Calculated properties

With r²SCAN, we obtain for Zr substituting for Y in YFe2Ga2C in P4/mmm (1 in 4) a mean density of states in a window of roughly ±0.4 eV centred on EF of 0.537 states/eV per atom. Calculations on trigonal Cd2 Mg1 S2 Te1 (11-20) in P3m1, No. 156 (6.4 Å thick film) with GGA-PBEsol yield an E_surf of 0.38 J m⁻². With BLYP, we obtain for monoclinic Ge2 Ni2 Pd1 in Pm, No. 6 a computed E_gap of 0.00 eV. With GGA-PBEsol, we obtain for trigonal Co1 Cu2 Ni2 in P-3m1, No. 164 a mean density of states in a window of roughly ±0.2 eV centred on EF of 0.953 states/eV per atom, a spin polarization near EF of -63.58 %, a G_VRH of 87.07 GPa, a modulus of elasticity (Hill average) of 228.6 GPa, an elastic stiffness constant C11 of 342.4 GPa and an elastic stiffness constant C12 of 157.8 GPa. Calculations on Be4Zn3CdS2Te6 in Fmm2 with r²SCAN yield a ΔHf of -0.56 eV atom⁻¹. With MACE-MPA-0 (machine-learned potential), we obtain for the (010) surface of YScFe2CGe2 in Cm (7.7 Å film) an E_surf of 1.68 J m⁻². Calculations on tetragonal Ag1 Au1 Br4 Cl2 Cs2 in I4/mmm, No. 139 with mBEEF (remark: doubtful: it includes the strain energy of another functional's geometry) yield a ΔHf of -1.23 eV atom⁻¹. With SevenNet-0 (machine-learned potential), we obtain for monoclinic Al1 As1 Ga2 P2 in C2, No. 5 a maximum zone-centre phonon frequency ω_max of the modelled cell of 274.4 cm^-1. Calculations on tetragonal La4 Pt1 in I4/m, No. 87 with HSEsol yield a mean density of states in a window of roughly ±0.4 eV centred on EF of 1.036 states/eV per atom. Calculations on triclinic Al2 Mn3 Si3 in P-1, No. 2 with GGA-PBEsol yield a mean density of states in a window of roughly ±0.4 eV centred on EF of 0.608 states/eV per atom, a spin polarization near EF of -41.63 % and a highest spin magnetic moment among all atomic sites of 0.973 μ_B. With GGA-PBEsol, we obtain for monoclinic Ba2 Ca1 O6 U1 (0 1 0) in P2_1/c, No. 14 (12.2 Å thick film) an E_surf of 1.09 J m⁻². With TM, we obtain for rhombohedral As1 Pb6 Se2 Sn2 Te5 in R3m, No. 160 (middle one of the dopant pairs) (remark: doubtful: it includes the strain energy of another functional's geometry) a pair interaction energy (negative = attractive) of 0.170 eV. With r²SCAN+rVV10, we obtain for a sheet of MoTe2 in P63mc (1 layer) a computed E_gap of 1.17 eV. In the lab, MoTe2 (P63/mmc) shows an optical gap of 1.1 eV (nanostructure, 1 layer, absorption spectrum). Calculations on tetragonal Cu1 Pt2 Zn1 (1 0 0) in I4/mmm, No. 139 (5.9 Å thick film) with r²SCAN+SOC yield a mean density of states in a window of roughly ±0.2 eV centred on EF of 0.485 states/eV per atom. Calculations on a (001)-oriented film of Ba1 Ca1 Sn1 (roughly 10 Å in thickness, outermost Ba sites occupied by Mg) with GGA-PBEsol yield an E_vac − E_CBM of 3.15 eV. With GGA-PBEsol, we obtain for the (100) surface of SrPdAuSn2 in P4/nmm (4.7 Å film) an E_surf of 0.80 J m⁻². Calculations on Fe substituting for Mn (site 2 of 4) in Mn4PAs3 in Pm (1 in 16) with GGA-PBEsol yield a cell length a of 5.330 Å, a cell length b of 3.291 Å, a unit-cell parameter c of 5.917 Å, a mean distance between the dopant and its 10 nearest neighbours of 2.532 Å and a change in average atomic volume of -0.358 %. With TM, we obtain for a neutral La vacancy (next to 4 Br and 2 Cl) in La4Br5Cl in C2/m (30-atom cell, from the pure elements) (remark: doubtful: it includes the strain energy of another functional's geometry) an energy of formation of 0.39 eV. Calculations on Sb_Au (next to 9 Au and 3 Sn) in ζ′-Au5Sn (site fraction 1/20) with HISS (remark: doubtful) yield a mean density of states in a window of roughly ±0.4 eV centred on EF of 0.213 states/eV per atom. Calculations on Sb substituting for Ge (site 1 of 5) in VMo3Ge5Si3 in Pm (1 in 10) with N12 yield a mean density of states in a window of roughly ±0.4 eV centred on EF of 0.223 states/eV per atom. With HSE, we obtain for orthorhombic Be1 Cd1 Se2 (1 1 0) in Pmc2_1, No. 26 (13.5 Å thick film) a computed E_gap of 2.76 eV. With HSE, we obtain for the (100) surface of PuOF in P4/nmm (5.9 Å film) an ionization potential of 2.99 eV. With HSE, we obtain for Bi_Ta in B-ditantalum pentoxide (site fraction 1/8) a cell length a of 12.90 Å, a cell length b of 4.890 Å, a unit-cell parameter c of 5.555 Å, a mean distance between the dopant and its 6 nearest neighbours of 2.072 Å and a change in average atomic volume of 1.326 %. With DFT-LDA, we obtain for trigonal B1 Ga1 N1 P1 (11-20) in P3m1, No. 156 (4.8 Å thick film) an E_vac − E_CBM of 4.53 eV. Calculations on a (11-20)-oriented film of As2 Cr1 La1 (~8 Å thick, indexed on the ordered crystal's axes, outermost La replaced by Y) with HSEsol yield a mean density of states in a window of roughly ±0.2 eV centred on EF of 0.153 states/eV per atom, a spin polarization near EF of 20.21 % and a highest spin magnetic moment among all atomic sites of 3.701 μ_B. With r²SCAN, we obtain for Cr8Sn in I4/mmm a mass density of 8.042 g/cc, a mean nearest-neighbor separation of 2.394 Å, a cell length a of 8.733 Å, a unit-cell parameter c of 2.896 Å and an average bond length from Cr to its 14 closest atoms of 2.675 Å. With r²SCAN, we obtain for neutral V_Zn in tetragonal La2 O2 Zn1 in I4/mmm, No. 139 (25 atoms per supercell, pure elements as reference) an energy of formation of 0.20 eV. Calculations on Hf5NbB4 in P4/m with SCAN (remark: doubtful: it includes the strain energy of another functional's geometry) yield a ΔHf of -0.51 eV atom⁻¹. Calculations on cubic Al1 La2 Mg1 (1 1 0) in Fm-3m, No. 225 (5.4 Å thick film) with r²SCAN+SOC yield a work function of 2.93 eV. Calculations on the (010) surface of Mg3Zn3S5Se in Cm (5.9 Å film) with GGA-PBEsol yield an E_surf of 0.60 J m⁻². Calculations on neutral B_i in cubic B1 Rh6 Sc2 in Fm-3m, No. 225 (36 atoms per supercell, pure elements as reference) with GGA-PBEsol yield an energy of formation of 0.24 eV. Calculations on Si_C in tetragonal C4 Nb1 Ti4 in I4/m, No. 87 (site fraction 1/16) with BEEF-vdW yield a mean density of states in a window of roughly ±0.4 eV centred on EF of 0.404 states/eV per atom.